DFT results

- Zr2V3Cr in R-3m: DFT-r2SCAN V/N 16.1 Å³ per atom
- YGe2 in I4_1/amd: DFT-PBEsol K0 78 GPa
- rock-salt indium arsenide in Fm-3m: MS0 V/N 22.8 Å³ per atom; vs measured: InAs (F-43m): volume 27.79 Å³/atom (diffraction)
- magnesium orthosilicate in C2/m: DFT-PBEsol onset of the high-absorption region (α ≥ 10/μm) 5.693 eV, reflectance (589 nm) 8.844 %, 589 nm refractive index 1.847, optical constant k at λ = 589 nm 0.000, 193 nm refractive index 2.113, optical constant k at λ = 193 nm 0.226; vs measured: Mg2SiO4 (forsterite): refractive index 1.67 (at 589 nm, single value for birefringent crystal)
- purple gold (AuAl2), +1% uniaxial strain along [110]: DFT-r2SCAN calculated band gap Eg 0.00 eV; vs measured: unstrained AuAl2 (Fm-3m): band gap 0 eV (a metal, no gap)
- Ga2AlAs3 in Cmc21, -0.5% uniaxial strain along [100]: MACE-MPA-0+D3(BJ) (machine-learned potential) V/N 22.9 Å³ per atom
- BaPbCu2Se2F2 in P4mm: DFT-r2SCAN (remark: doubtful) hole effective mass mh* harmonically averaged over directions 1.222 m_0
- Cd2InVAs4 in I-4: DFT-PBEsol softest optical mode frequency at q = 0 (negative if unstable) 36.07 1/cm
- Na2LiCu3C6 in R32: DFT-r2SCAN V/N 18.3 Å³ per atom
- ZrTi3O8 in Pm: DFT-r2SCAN lattice constant a 4.951 angstrom, unit-cell edge length b 3.050 angstrom, c 9.621 angstrom, density ρ 4.148 g/cm³, mean nearest-neighbour (NN) spacing 1.938 angstrom, conventional-cell β 91.20 °
- BaAt2 in P-3m1: HSE06+BSE n_BSE(589 nm) 2.245
- CsZnP in P-6m2, -2.4% uniaxial strain along [1-100]: vdW-DF2 hole effective mass mh* harmonically averaged over directions 0.221 m_0, strain energy Es 3.954 meV/atom, uniaxial stress (tension positive) -1.749 GPa
- Al4ZrTiO10 in Amm2: rigid-ion Morse (force field) V/N 10.7 Å³ per atom
- NpSO5, sheet, +2.4% biaxial strain in its plane: DFT-PBEsol total magnetic moment per atom 0.14 μB per atom
- In7GaP2As6 in Pmm2, +2% biaxial strain in the (001) plane: GAM strain energy Es 4.796 meV/atom, avg. in-plane stress (+ = tension) 1.338 GPa
- Rb4CuAgP2 in Cm: vdW-DF2 (remark: doubtful) hole effective mass mh* harmonically averaged over directions 1.720 m_0